First-principles data

Compound & Symmetry & System & Functional & Remark & Result & experiment \\
\hline
tungstia & P6, No. 168 & - & r²SCAN+U & - & formation energy -2.19 eV per atom & WO3 (P21/c): formation enthalpy = -842.9 kJ/mol \\
Cs2PbGe & P-42c, No. 112 & - & DFT (r2SCAN) & - & magnetic moment 0.00 μB per atom & - \\
K4NaAlP2 & Ibam, No. 72 & - & r²SCAN, for the best-conducting or the mean polarisation & - & photon energy at which transitions between bands give an ε2 of 1 for the best-conducting or the mean polarisation 1.56 eV; energy of the lowest plasmon for the best-conducting or the mean polarisation 1.29 eV & - \\
SbOF2 & P-1 & - & the Bethe-Salpeter equation (on r²SCAN's bands) & - & binding energy of the lowest singlet exciton by the Bethe-Salpeter equation 0.496 eV; height of the lowest singlet exciton above the lowest triplet 326.3 meV; best-polarised oscillator strength of the first bright exciton 4.9 per nm³; total oscillator strength of the first bright exciton 1.62 per nm³; separation of the lowest singlet from the first that isn't dark 0.000 meV; height of the first bright exciton above the lowest singlet 0.000 meV & - \\
FeSbO2F2 & C2/c & - & r²SCAN+U & - & volume 13.3 Å³ per atom & volume = 13.15 Å³/atom (293 K, diffraction) \\
CsZn2SnP3 & Ama2 & temperature: 300 & Boltzmann equation in PET-MAD, on a structure that the potential relaxed and DFT didn't & - & share of the lattice thermal conductivity that is tunnelling between modes at 300 K by the Boltzmann equation in a learned potential 2.40 %; share of the heat-carrying phonons' scattering that is by four-phonon collisions at 300 K by the Boltzmann equation in a learned potential 22.3 %; free path beyond which half of the heat is carried at 300 K by the Boltzmann equation in a learned potential 117.9 nm; lattice thermal conductivity along a at 300 K by the Boltzmann equation in a learned potential 5.93 W/(m K); lattice thermal conductivity along b at 300 K by the Boltzmann equation in a learned potential 5.82 W/(m K); lattice thermal conductivity along c at 300 K by the Boltzmann equation in a learned potential 5.59 W/(m K) & - \\
rubidium niobate & P4mm, No. 99 & - & DFT (r2SCAN) & - & formation energy -2.71 eV per atom & - \\
NdGeTaO6 & P312, No. 149 & - & r²SCANh & 4f levels left out & calculated band gap 4.95 eV & - \\